Formula, Symmetry, System, Theory, Remark, Result, lab value
"GaSe (dopant: Zn, doping density: 10^17.8/cm³, growth: 900 °C at anion share 0.9)", -, -, HSE06 defect energies in mass action, "in holes, at the solubility limit", log₁₀(doping limit/cm⁻³) 16.22, -
CdSO₄ (cadmium sulfate), I4₁/amd, -, r2SCAN meta-GGA, -, magnetic moment 0.00 μ_B/atom, -
ScRuGa3, Pm-3m, -, r2SCAN meta-GGA, -, magnetic moment 0.00 μ_B/atom, -
NV⁻ defect in a diamond lattice, -, -, ΔSCF r2SCAN with Berry-phase dipoles, -, projection of the Stark dipole onto the z axis 2.21 D, -
"In2O3: In2O3 with 2 Sn added and 3 In removed, in charge state −1, structure 0ec45e", -, -, our DFT code (PBEsol), -, E − E_initial 2.48 eV, -
LaHO (lanthanum oxyhydride), Pnma, -, vdW-DF-cx, -, magnetic moment 0.00 μ_B/atom, -
Cu Σ5(210) GB + B + Y, -, -, VASP (PBEsol), -, W_sep 3.13 J m-2; ΔE_seg -1.73 eV per solute; excess volume per GB area ΔV/A 1.10 angstrom, -
ThNCl (thorium nitride chloride), P4/nmm, (001) face, r2SCAN+rVV10, -, surface energy per unit area 0.41 J m-2, -
CsSb4O6I, P6/mmm, -, r2SCAN+rVV10, -, magnetic moment 0.00 μ_B/atom, -
three-coordinated O vacancy next to the Ti dopant in HfO₂ (Δμ(O) = −4 eV), -, -, "VASP (HSE06 single points, Freysoldt)", -, E_rel (first electron) 1.13 eV; E_opt of the first trapped electron 3.38 eV; binding energy (BE) 0.456 eV, -
"TiN: the TiN(001) surface with 3 O added, structure 94b1f8", -, -, our DFT code (PBEsol), -, E − E_initial -0.89 eV, -
(HF)₂(H₂S)(NH₂F)(HOCl) system, -, -, B3LYP-D3(BJ), -, maximum stretching of any hydrogen–fluorine bond 9.41 pm, -
NbC-gated HfO₂/SiO₂ bilayer (2.2 nm/0.4 nm) containing 1 cap-plane Al and 2 second-plane N atoms plus 3 oxygen-plane and 4 contact-plane vacancies, -, -, our DFT code (PBE), -, threshold voltage 0.486 V; base-10 logarithm of the gate leakage current density -4.91 A/cm²; channel charge per unit area 3.80 10¹²/cm²; WF_eff 4.68 eV; W_sep 8.17 J m-2, -
BaZr(BO₃)₂ (barium zirconium borate), R3̄, -, r2SCAN meta-GGA, -, volume 13.2 Å3/atom, BaZr(BO3)2 (R3c): volume 13.07 Å³/atom (diffraction)
a hole in corundum Ga2O3 at strains of +3% and −3%, -, -, HSE with exact exchange tuned to Koopmans' condition for each design, -, self-trapping energy 0.630 eV; hopping energy barrier ΔE_hop 0.0973 eV; optical trap depth E_opt 2.21 eV; energy remaining after the hole is removed 0.000 eV, -
CsPd₂Pb₃, P6̄m2, -, r2SCAN+rVV10, -, calculated energy band gap 0.00 eV, -
Rb₂ZrO₃ (rubidium zirconate), C2/m, -, r2SCAN+rVV10, -, magnetic moment 0.00 μ_B/atom, -
BiCdO2Br, Amm2, -, HSE06+D3, -, magnetic moment 0.00 μ_B/atom, -
SrNdAlO₄, I4mm, -, r2SCAN meta-GGA, -, elongation ratio of the Wulff shape 1.05; formation energy of a 5-nanometer particle -3.292 eV/atom, -
LaTiSbO₆, P312, hydrogen interstitial (Hᵢ), "the study of a defect (r2SCAN, against HSE06's band edges, with one trapped carrier's self-interaction removed)", -, "defect formation energy for a midgap Fermi level, minimized over the allowed atomic chemical potentials -0.41 eV", -
SiTe (silicon monotelluride), R3m, -, optB88-vdW, -, ΔH_f 0.19 eV/atom, -
CFI-type SiO2 at 455 K and 4 bar, -, "10% SF6 in N2, emptied to 0.02 bar", our DFT code (PBE-D4), -, fraction released 81.0 %, -
Pd/Ru(0001) at 90 °C, -, -, VASP (RPBE), -, min. ΔE_ex with the 2nd layer 1.00 eV; desorption temperature T_des 329 K; θ_CO 0.26 ML, -
Zr₅Sn₄ (112̄0), P6₃/mcm, -, r2SCAN meta-GGA, -, surface energy per unit area 1.54 J m-2, -
SrCa₃O₄, Cmmm, -, r2SCAN meta-GGA, -, ΔH_f -3.13 eV/atom, -
CaCoSi, P4/nmm, -, r2SCAN meta-GGA, -, maximum on-site magnetic moment 0.88 Bohr magnetons; saturation magnetic polarisation J_s 0.00 T; abs(P(E_F)) 0.0 %; energy by which FM order is favored over the best competing order -24 meV per magnetic atom, -
AgAlO₂ (silver aluminate), P6₃/mmc, -, r2SCAN+rVV10, -, crystal density 6.35 g/cm3; energy above the convex hull of competing phases -60 meV/atom; energy of cohesion 5.38 eV/atom, -
Pd₅SnS, P4/mmm, -, GGA-PBEsol, -, volume 15.5 Å3/atom, -
K₄NaAlO₄, I4̄, -, r2SCAN meta-GGA, -, magnetic moment 0.00 μ_B/atom, -
HfSnBr₆, R3̄, -, HSE06 hybrid DFT, -, calculated min. direct gap 2.99 eV, -
Cu2ZnGa, P4/nmm, -, r2SCAN meta-GGA, -, crystal density 8.47 g/cm3; energy above the convex hull of competing phases 70 meV/atom; energy of cohesion 3.07 eV/atom; DOS(E_F) 0.25 per eV per atom, -
"Ge: germanium with 1 B, 1 C and 1 H added, and 2 Ge removed, structure b6e12f", -, -, r2SCAN meta-GGA, -, E − E_initial -0.62 eV, -